crystal & space group & system & theory & remark & result & experimental value \\
\hline
double perovskite LiSr2ReO6 & Fm-3m & +1% uniaxial strain along [111] & r²SCAN & - & unit-cell parameter a 7.863 Å; density 6.345 g/cm^3; avg. NN distance rNN 2.070 Å; d_min(Li–first shell) 2.061 Å; longest Li–neighbour distance in the first coordination sphere 2.061 Å; average transverse strain -0.208 % & - \\
CaAgScN2 & R3m & - & PET-MAD-S 1.6 (machine-learned potential) & - & elastic stiffness c44 28.57 GPa; Poisson's ratio νH in the Hill approximation 0.317; longitudinal wave speed cL in a polycrystal 5.223 km s⁻¹; transverse elastic wave velocity in the polycrystal 2.705 km s⁻¹; θD from elastic constants 366.3 K & - \\
Ba2Zn3As2O2 & I4/mmm & +1.5% biaxial strain in the (100) plane & PBEsol+D3 & - & ΔE vs. the undeformed cell 3.597 meV atom⁻¹; avg. in-plane stress (+ = tension) 2.011 GPa & - \\
WGeSi & I4mm & - & PBEsol & - & atomic volume 14 Å3/atom & - \\
HfTaN2 & C2/m & on the lattice of HfMoN2 & PBEsol & - & avg. NN distance rNN 2.202 Å; mean distance d_avg of the 6 nearest atoms from the Ta site 2.209 Å & - \\
Zr2PtNiGe2 & P-4m2 & on the lattice of Ti2PtNiGe2 & r²SCAN+rVV10 & - & effective mass of electrons 0.75 m_0 & - \\
Sc2YInN4 & Pmm2 & - & PBE & - & formation energy per atom -1.3 eV atom⁻¹ & - \\
SnBiSbTe4 & - & sheet & PBE & - & formation energy per atom -0.2 eV atom⁻¹ & - \\
Nb5Al2C3 & R-3m & - & PBEsol & doubtful & N(E) within ~0.2 eV of EF 0.315 states/eV per atom & - \\
S & P3121 & - & PBE+D3 & - & lowest optical-branch frequency at the BZ center (negative for an imaginary mode) 97.56 cm^-1 & - \\
TiAl3-type NbGa3 & - & - & PBEsol & without LO-TO splitting & highest Γ-point phonon frequency 250 cm^-1 & - \\
CsCl-type RhMg & - & - & PBE & - & atomic volume 16 Å3/atom & volume 14.88 Å³/atom (diffraction) \\
chalcopyrite CuAlS2 & I-42d & -2% uniaxial strain along [001] & GLLB-SC & - & calculated band gap 3.6 eV & unstrained CuAlS2 (chalcopyrite, I-42d): band gap 3.49 eV (direct) \\
SnSiO4 & I41md & - & LDA & - & bulk modulus B0 235 GPa & - \\
cubic BZO & Pm-3m & -1.2% uniaxial strain along [111] & revPBE & - & direction-averaged hole mass mh (harmonic mean) 1.268 m_0; ΔE vs. the undeformed cell 1.465 meV atom⁻¹; uniaxial stress (tension positive) -2.580 GPa & - \\
Ta2NbN3 & R32 & +0.8% biaxial strain in the (10-10) plane & r²SCAN & - & ΔE vs. the undeformed cell 3.359 meV atom⁻¹; avg. in-plane stress (+ = tension) 6.294 GPa & - \\
aluminium antimonide & P4/mmm & - & PBEsol & without LO-TO splitting & highest Γ-point phonon frequency 172 cm^-1 & AlSb (F-43m): highest zone-centre phonon 319 cm⁻¹ (infrared reststrahlen reflectivity) \\
TaSe4 & P4/mcc & - & r²SCAN & - & formation energy per atom -0.6 eV atom⁻¹ & - \\
Pb3WS6 & Fm-3m & - & PW91 & doubtful & N(E) within ~0.2 eV of EF 0.281 states/eV per atom & - \\
Pb3SnRu2O9 & P4/mmm & - & r²SCAN & - & calculated band gap 0.0 eV & - \\
MgNiO2 & C2/m & +0.75% biaxial strain in the (001) plane & rigid-ion Morse (force field) & - & atomic volume 9 Å3/atom & - \\
hafnium silicon selenide & P4/nmm & - & PBE & doubtful & modulus of rigidity (Hill average) 62.81 GPa; E_VRH 158.2 GPa; elastic stiffness c11 180.9 GPa; elastic stiffness c12 110.4 GPa; elastic stiffness c13 79.60 GPa; elastic stiffness c33 121.1 GPa & - \\
ZrSiO4 & P63mc & +3% biaxial strain in the (0001) plane & PBE & - & atomic volume 24 Å3/atom & unstrained ZrSiO4 (I41/amd): volume 10.90 Å³/atom (diffraction) \\
ZrTa2WN4 & Cmmm & at 3 GPa & PBE & - & N(E) within ~0.2 eV of EF 0.419 states/eV per atom & - \\